DFT results

Calculations on Mg2SeTe (R3m) with r2SCAN+rVV10 yield a hydrostatic piezoelectric coefficient of 0.5 pC/N, a least principal strain coefficient in a field along the polar axis of -2.4 pC/N, a largest piezoelectric shear coefficient of 8.5 pC/N and a largest coupling of a shear thickness vibration of 2.5 %.

Calculations on Ga3N3OZn (P1) with HSE06 hybrid DFT yield a volume of 11.5 Å³/atom.

Calculations on PrPdSn (Pnma) with r2SCAN meta-GGA yield a volume of 23.9 Å³/atom. Experimentally, it has a volume of 23.26 Å³/atom (diffraction).

Calculations on MgTi3Ni4 (R-3m) with r2SCAN meta-GGA yield a bulk modulus of 144 GPa.

Calculations on MoSi2-type Ti2Pd (I4/mmm) (start: r²SCAN) with G₀W₀@r2SCAN yield a quasiparticle weight Z at the Fermi level by G0W0 from r2SCAN of 0.67, a narrowing of the bands at the Fermi level by G0W0 from r2SCAN of 2 % and an occupied bandwidth by G0W0 from r2SCAN of 7.36 eV.

With r2SCAN meta-GGA, we obtain for titanium dioxide-II (Pbcn) an energy of formation of -3.33 eV/atom. In experiments on TiO2 (phase not stated), the formation enthalpy is -939.7 kJ/mol (298.15 K).

Calculations on Co2Ga4Mn (R-3m) with r2SCAN meta-GGA yield a bulk modulus of 143 GPa.

Calculations on CuHgMn2O6 (C2/m) with r2SCAN+U yield a net moment of 0.00 μB/atom.

Calculations on N3Ti4Zn (P6_3/mmc) with r2SCAN meta-GGA yield a density of 5.53 g/cm³, an energy above competing phases of 26 meV/atom, a cohesive energy of 5.86 eV/atom and a states at Fermi level of 0.53 per eV per atom.

Calculations on BCTa2 (Cmcm) with r2SCAN meta-GGA yield a volume of 11.3 Å³/atom.

Calculations on the (310) surface of Pb3SnTe4 (P4/mmm) with r2SCAN+rVV10 yield a surface energy of 0.39 J/m2.

With r2SCAN meta-GGA, we obtain for CaCdSSe(11-20) surface (P3m1) an ionization energy of 5.35 eV.

Calculations on InOTm3 (Pm-3m) with r2SCAN+rVV10 yield a bulk modulus of 98 GPa.

With r2SCAN+rVV10, we obtain for the (11-20) surface of MgCdTeS (P3m1) an ionization energy of 5.52 eV.

Calculations on BHo2Pt8 (Pm) with r2SCAN meta-GGA yield a phonon-limited resistivity at 300 K along the best direction in r2SCAN of 40.82 μΩ cm, a ratio of the highest to the lowest resistivity by direction in r2SCAN of 2.07, a phonon-limited resistivity at 77 K by Ziman's formula in r2SCAN of 11.82 μΩ cm, a rise of the phonon-limited resistivity with temperature at 300 K in r2SCAN of 0.350 % per K, a Drude lifetime of the electrons at 300 K in r2SCAN of 9.1 fs and a plasma energy in r2SCAN of 3.08 eV.

With r2SCAN, harmonic, we obtain for Sc3SeS2 (Immm) a lowest optical phonon at Γ (negative if imaginary) by r2SCAN of 58 cm⁻¹, a highest phonon at Γ without the LO shift by r2SCAN of 327 cm⁻¹, a lowest phonon among the waves that double the cell (negative if imaginary) by r2SCAN of -64 cm⁻¹, a most imaginary phonon (negative, or 0 if there is none) by r2SCAN of -64 cm⁻¹ and a top of the phonon spectrum by r2SCAN of 328 cm⁻¹.